Simulation summary

HSE06 predicts that Li4CdGe2TeSe6 in Cc has a calculated energy band gap of 2.77 eV.

HSE06 gives Ba8Ta14WTcO48 in P312 a calculated energy band gap of 3.29 eV.

HSE06 predicts that Ga2Al5IrO12 (gallium aluminum iridium oxide) in P-1 has a calculated energy band gap of 3.35 eV.

HSE06 gives Cs3Ba2TaO6 (cesium barium tantalum oxide) in C2/m a calculated energy band gap of 3.76 eV.

r2SCAN gives intermetallic LaPt in I41/amd a calculated energy band gap of 0.00 eV. Measurements on LaPt (Cmcm) find a band gap of 0 eV (a metal, no gap).

HSE06 gives CaBi2O6 (calcium bismuth oxide) in P321 a calculated energy band gap of 1.96 eV.

r2SCAN predicts that RaLa2O4 (radium lanthanum oxide) in Pnma has a calculated energy band gap of 3.79 eV.

r2SCAN predicts that intermetallic ScHf3Co2 in Fd-3m has a calculated energy band gap of 0.00 eV.

HSE06 gives BaSrBiInS5 in Cmc21 a calculated energy band gap of 2.35 eV.

HSE06 predicts that Zn47Cr15Zr2N64 in Cm has a calculated energy band gap of 2.01 eV.

r²SCAN+rVV10 gives SrCa2GeI2 in C2/m a calculated energy band gap of 0.00 eV.

r²SCANh predicts that Sr16PtSn7O32 (strontium platinum tin oxide) in P2/m has a calculated energy band gap of 3.67 eV.

r2SCAN predicts that SmCu(CN2)2 in Pbcn (remark: 4f levels left out) has a calculated energy band gap of 2.66 eV.

HSE06 gives Cu3B5O9 in P212121 a calculated energy band gap of 3.42 eV.

DD-r²SCANH with spin-orbit coupling gives HfNiGe in F-43m a calculated energy band gap of 0.83 eV.

G0W0 with spin-orbit coupling predicts that LiInS2 (lithium indium sulfide) in R-3m has a calculated energy band gap of 3.04 eV. As measured, LiInS2 (orthorhombic wurtzite-type (beta-NaFeO2 type), Pna21) has a band gap of 3.72 eV (single crystal, 80 K, optical absorption edge).